Computed values

Calculations on the V(Zr)^0 defect in tetragonal Zr2TiNi9 (space group P4/mmm) (48-atom simulation cell) with r2SCAN (remark: doubtful: the average over energy may be far from the value at the Fermi level itself, and can even change the other way) yield a DOS near E_F (about ±0.4 eV) of 0.617 states/eV per atom. Calculations on a (100) slab of tetragonal RhNiP (space group P4/nmm) (8.7 Å thick film) with PBEsol yield a DOS near E_F (about ±0.2 eV) of 0.437 states/eV per atom. Experimentally, undoped KCeSiS4 (P21/m) has an optical gap of 2.68 eV (powder, diffuse reflectance). Calculations on the N(S) defect (site 2 of 3) in monoclinic KCeSiS4 (space group P2_1/m) (doped with 12.5% nitrogen) with r2SCAN yield a theoretical width of the largest electronic gap close to E_F of 1.023 eV and a theoretical energy separation between the highest filled and lowest empty states of 0.114 eV. With HSE06, we obtain for the (100) surface of LaRhNiSnAs (space group P4/nmm) (6.4 Å film) (remark: doubtful: it includes the strain energy of another functional's geometry) a surface energy of 1.16 J m⁻². With PET-OMAD-S (machine-learned potential), we obtain for a (10-10) slab of trigonal ordered W0.5Mo0.5Ru3 (space group P-3m1) (9.4 Å thick film) a surface energy of 3.07 J m⁻². Calculations on the Ge(Al) defect in trigonal BaAl2Ti2O8 (space group P-3) (substituted fraction x = 1/4) with HSE06 yield a theoretical width of the largest electronic gap close to E_F of 5.304 eV, a theoretical energy separation between the highest filled and lowest empty states of 0.000 eV, a cell spin magnetic moment of 1 μ_B and a highest spin magnetic moment among all atomic sites of 0.825 μ_B. With r2SCAN, we obtain for Sb substituting for S in Ga2S2Te (space group I41md) (1 in 12) (remark: doubtful) a cell spin magnetic moment of 0.333 μ_B and a highest spin magnetic moment among all atomic sites of 0.068 μ_B. With r2SCAN, we obtain for the Br(Se) defect in tetragonal ordered CdS0.5Se0.5 (space group P-4m2) (substituted fraction x = 1/8) a lattice constant a of 4.272 Å, a unit-cell edge length c of 12.08 Å, a doped-site bond distance d_avg, averaged over the 4 nearest neighbours of 2.882 Å and a ΔV/V (per-atom volumes) of 1.878 %. With EAM (force field), we obtain for a (110) slab of tetragonal Pd2Ag2Al (space group I4/mmm) (8.2 Å thick film) a surface energy of 1.22 J m⁻². Calculations on a (010) slab of monoclinic KAuCdS2 (space group P2/c) (16.0 Å thick film) with HSE06 yield a surface energy of 0.45 J m⁻². Calculations on the O(i)^0 defect in monoclinic SrPO3F (space group P2_1/c) (24-atom simulation cell) with PBEsol yield a theoretical width of the largest electronic gap close to E_F of 4.391 eV and a theoretical energy separation between the highest filled and lowest empty states of 4.391 eV. With HSE06, we obtain for P substituting for Zn in ZnAl2O4 spinel (space group Fd-3m) (1 in 8) a theoretical width of the largest electronic gap close to E_F of 2.533 eV, a theoretical energy separation between the highest filled and lowest empty states of 2.533 eV, a cell spin magnetic moment of 1 μ_B and a highest spin magnetic moment among all atomic sites of 0.245 μ_B. Calculations on the V(In)^0 defect (site 2 of 2) in tetragonal Au12CuIn3 (space group P4/mmm) (32-atom simulation cell) with BEEF-vdW yield a DOS near E_F (about ±0.4 eV) of 0.307 states/eV per atom. Calculations on trigonal Nb3V4Sn2 (space group P-3m1) with PET-MAD-S 1.6 (machine-learned potential) yield a lowest ω_opt(Γ) (< 0 if imaginary) of 84.88 cm^-1. Experimentally, HfS1.6Se0.4 (alloy, P-3m1) has a band gap of 1.73 eV (300 K, optical absorption edge). Calculations on trigonal ordered HfS1.6Se0.4 (space group P3m1) with DD-r2SCANH yield a theoretical width of the largest electronic gap close to E_F of 1.567 eV and a theoretical energy separation between the highest filled and lowest empty states of 1.567 eV. Calculations on the (010) surface of IrSnSe (space group P21/c) (9.5 Å film) with r2SCAN yield an E_vac − E_F of 4.57 eV.